Simulation summary

| compound | symmetry | case | theory | remark | result | observed |
|---|---|---|---|---|---|---|
| Si4C3Ge | No. 25 | - | DFT (PBEsol) | - | lowest q = 0 optical phonon frequency ν_opt (minus sign if imaginary) 136.9 1/cm | - |
| Ti2PdAu3 | No. 99 | - | OFR2 | - | E_form -0.56 eV/atom | - |
| NaAuZn2Sn | No. 107 | constrained to the SrAuZn2Sn lattice | HISS | - | density of electronic states g(E) within roughly 0.2 eV on either side of the Fermi level 0.324 states/eV per atom | - |
| LiVF6 | No. 12 | under uniaxial strain of -2.4% in the [001] direction | v2-sregTM | - | calculated E_g^dir 3.207 eV | - |
| Cd4S3Te | No. 38 | - | DFT-LDA | without LO-TO splitting | top zone-centre optical mode 284 1/cm | - |
| Ga5P3As2 | No. 160 | - | PET-MAD-S 1.6 (machine-learned potential) | - | elastic tensor component C44 40.01 GPa; ν (Hill average) 0.238; H_V (empirical estimate) 6.861 GPa; longitudinal acoustic velocity (polycrystalline average) 5.344 km s⁻¹; polycrystalline transverse sound velocity 3.134 km s⁻¹; Θ_D (elastic) 373.6 K | - |
| Mg7In | No. 225 | - | DFT (PBEsol) | - | ν (Hill average) 0.262; longitudinal acoustic velocity (polycrystalline average) 5.127 km s⁻¹; polycrystalline transverse sound velocity 2.914 km s⁻¹; Θ_D (elastic) 341.6 K | - |
| RbMgSbI6 | P312 | at 4 GPa | HSE06 hybrid DFT | - | average volume per atom 37.5 Å³ per atom | - |
| In2Au3Sb5 | No. 160 | constrained to the In2Ga3Sb5 lattice | r2SCAN meta-GGA | - | calculated band gap 0.00 eV | - |
| Re3SnGe2 | No. 191 | constrained to the Mn3SnGe2 lattice | HSE06 hybrid DFT | - | calculated band gap 0.00 eV | - |
| W4GaGeC2 | No. 187 | - | PET-OMat-S (machine-learned potential) | - | average volume per atom 13.5 Å³ per atom | - |
| TiNbGeC | No. 164 | - | PET-OMat-S (machine-learned potential) | - | E_form -0.69 eV/atom | - |
| TaV2C3 | No. 187 | - | WC | - | density of electronic states g(E) within roughly 0.4 eV on either side of the Fermi level 0.732 states/eV per atom; spin polarization ratio near the Fermi energy 4.09 %; maximum spin magnetic moment on a single atom 0.625 μ_B | - |
| CaTaN2 | No. 166 | - | r²SCAN+D3(BJ) | - | density of electronic states g(E) within roughly 0.2 eV on either side of the Fermi level 0.311 states/eV per atom; average electron speed at the Fermi level 6.098 10⁵ m/s | - |
| rock-salt InAs | Fm-3m | -1% biaxial strain in the (001) plane | HSE06 hybrid DFT | - | average volume per atom 22.5 Å³ per atom | unstrained InAs (F-43m): volume 27.79 Å³/atom (diffraction) |
| YSc2In3Te6 | No. 12 | - | DFT (PBEsol) | - | B_0 35 GPa | - |
| Ag2CdGeS3Se | No. 8 | - | SevenNet-0 (machine-learned potential) | - | Hill shear modulus 10.75 GPa; Young's modulus E in the Hill approximation 30.03 GPa; ν (Hill average) 0.397; longitudinal acoustic velocity (polycrystalline average) 3.596 km s⁻¹; polycrystalline transverse sound velocity 1.488 km s⁻¹; Θ_D (elastic) 172.3 K | - |
| tellurium | No. 5 | - | DFT (PBEsol) | - | average volume per atom 32.0 Å³ per atom | Te (P3221): volume 33.77 Å³/atom (diffraction) |
| Ga3AlAs3Bi | No. 160 | - | DFT-LDA | - | average volume per atom 24.2 Å³ per atom | - |
| Pb3SnO6 | R-3 | +2% uniaxial strain along [11-20], other dimensions held | DFT-LDA | - | calculated band gap 0.79 eV | - |
| CrTiSi3C5 | No. 156 | - | DFT (PBEsol) | without LO-TO splitting | top zone-centre optical mode 815 1/cm | - |
| half-Heusler lithium zinc arsenide | - | - | DFT-LDA | - | average volume per atom 16.3 Å³ per atom | - |
| Ag2HgSiS4 | I-42m | - | MS1 | - | average volume per atom 22.6 Å³ per atom | - |
| YPt2Cu | No. 139 | - | PET-OMAD-S (machine-learned potential) | without LO-TO splitting | top zone-centre optical mode 205 1/cm | - |
| TaV2CN2 | No. 8 | - | DFT (PBEsol) | - | density of electronic states g(E) within roughly 0.2 eV on either side of the Fermi level 0.601 states/eV per atom; Hill shear modulus 208.9 GPa; Young's modulus E in the Hill approximation 518.0 GPa; Drude plasma energy ħω_p averaged over directions 3.330 eV; ρ × λ (directional average) 12.17 10⁻¹⁶ Ω m²; ν (Hill average) 0.240 | - |
| MgGe2O5 | No. 63 | - | TM | doubtful: the cell isn't fully relaxed | average volume per atom 10.7 Å³ per atom | - |
| yttrium nitride | No. 194 | sheared by +4.5% between the [1-100] and [11-20] axes | DFT (PBEsol) | - | lowest q = 0 optical phonon frequency ν_opt (minus sign if imaginary) 125.2 1/cm | - |
| KLaO2 | R-3m | at 5 GPa | DFT (PBEsol) | - | relative volume variation -6.181 % | - |
| antifluorite lithium telluride | - | - | DFT (PBEsol) | - | Tr(κ_L)/3 at 300 K 8.902 W m-1 K-1; directionally averaged lattice thermal conductivity at 300 K without isotope scattering 9.673 W m-1 K-1 | - |
| NiPd2In3 | No. 164 | - | r²SCAN+rVV10 | - | density of electronic states g(E) within roughly 0.2 eV on either side of the Fermi level 0.372 states/eV per atom | - |
| Sr3In2SnGe | No. 44 | - | SevenNet-l3i5 (machine-learned potential) | - | average volume per atom 33.0 Å³ per atom | - |
| GaAlB3N5 | No. 160 | - | r2SCAN meta-GGA | - | E_form -0.90 eV/atom | - |